S4I in P2/c; r²SCAN+D4; volume: 31 Å³ per atom
tetragonal BiAlO$_4$ in I4$_1$md; DFT (r2SCAN); density: 7.39 g/cm³; energy above competing phases: 97 meV/atom; cohesive energy: 4.72 eV/atom
rhombohedral Na$_2$MnScO$_3$F in R3m; r²SCAN+U, by a search for non-collinear orders; net moment with spins free to turn: 0.00 μB per formula unit
rhombohedral NaNbN$_2$ in R-3m; DFT (r2SCAN); bulk modulus: 143 GPa
monoclinic dichromium pentoxide in C2/c; r²SCAN+U; density: 3.49 g/cm³; energy above competing phases: 54 meV/atom; states at Fermi level: 0.05 per eV per atom
triclinic CsFeBr$_4$ in P-1; r²SCAN+rVV10; computed least direct gap: 1.86 eV
HfMnB4 in Pbam, double counting: fixed, kelvin: 600; PBEsol+DMFT at 600 K with a fixed double counting, paramagnetic; paramagnet's gap by DMFT: 0.0 eV; mass enhancement by DMFT: 1.42; electronic heat capacity coefficient γ by DMFT, per formula unit: 6.8 mJ/(mol K²); paramagnet's largest lasting local moment along one axis by DMFT: 0.49 μB; largest instantaneous local moment along one axis by DMFT: 1.93 μB
ZnLi2B2O5 in P2_1/c; hybrid DFT (HSE06); computed least direct gap: 6.45 eV; density: 3.76 g/cm³; energy above competing phases: 30 meV/atom
tetragonal Tl$_2$InGaTe$_4$ in I-42m; r²SCAN+rVV10; volume: 32 Å³ per atom
rhombohedral CaMn$_3$O$_6$ in R3; DFT (r2SCAN); formation energy: -2.3 eV per atom
monoclinic Be$_4$Al$_5$Mo$_3$O$_{16}$ in Pm; r²SCAN+U; density: 4.61 g/cm³; energy above competing phases: 13 meV/atom
AgInAt2 in I4/mcm; hybrid DFT (HSE06); net magnetic moment: 0.0 μB per atom
tetragonal Fr$_2$KYCl$_6$ in I4/m; DD-r²SCANH with spin-orbit coupling; computed band gap: 8.4 eV
orthorhombic lithium nitridoferrate(III) in Ibam; hybrid DFT (HSE06); computed least direct gap: 3.40 eV
tetragonal Sm$_3$Bi$_5$ in I4/mmm; the free ion's multiplets; free f ion's effective moment at 300 K: 1.6 μB
orthorhombic Zn$_2$NI in Pnma; r²SCAN+rVV10; volume: 20 Å³ per atom
Au4IrO4 in I4/m; DFT (r2SCAN); net magnetic moment: 0.0 μB per atom
Nb2I5Cl in P-1; r²SCAN+rVV10; volume: 32 Å³ per atom
Th3Ni3Sb4 in I-43d; DFT-PBE; density: 10.08 g/cm³; energy above competing phases: -179 meV/atom; cohesive energy: 5.31 eV/atom
BaIrBiF in P4/nmm; DFT (r2SCAN); net magnetic moment: 0.0 μB per atom
Tl4Mg3Mn2S7 in P3m1; DFT (r2SCAN); density: 5.28 g/cm³; energy above competing phases: 55 meV/atom; cohesive energy: 3.56 eV/atom
Rb3FeO4 in P-42c; DFT-PBE; density: 3.61 g/cm³; energy above competing phases: 18 meV/atom; cohesive energy: 3.84 eV/atom
tetragonal calcium metaborate in I-4; DFT-PBE; density: 3.08 g/cm³; energy above competing phases: 94 meV/atom; cohesive energy: 6.47 eV/atom [measured: CaB2O4 (calciborite, Pccn): density 2.88 g/cm³]
CeCo11Os in Imm2; DFT-PBE; net magnetic moment: 1.3 μB per atom
monoclinic Rb$_3$ZnP$_2$H in Cm; DFT (r2SCAN); energy above competing phases: 56 meV/atom
LiBr in F-43m; r²SCANh; computed band gap: 6.3 eV [measured: LiBr (Fm-3m): optical gap 7.2 eV (lowest absorption peak)]
ZrCo2Be2 in I4/mmm; DFT (r2SCAN); lead of parallel spins over the best other order: -14 meV per magnetic atom
tetragonal Sr$_3$La$_6$Co$_2$N$_9$ in I4/mmm; DFT-PBE; density: 6.05 g/cm³; energy above competing phases: -5 meV/atom; cohesive energy: 5.35 eV/atom; states at Fermi level: 0.26 per eV per atom
tetragonal Ag$_2$HgO$_2$ in P4$_3$2$_1$2; DFT (r2SCAN); density: 9.19 g/cm³; energy above competing phases: -19 meV/atom; cohesive energy: 2.65 eV/atom
cubic RbKS in P-43m; hybrid DFT (HSE06); computed band gap: 3.1 eV
tetragonal CGSe in P-4m2; hybrid DFT (HSE06); computed least direct gap: 0.95 eV [measured: CuGaSe2 (chalcopyrite, I-42d): band gap 1.73 eV (low temperature)]
monoclinic NaLaTiReO$_6$ in P2$_1$; hybrid DFT (HSE06); formation energy: -2.6 eV per atom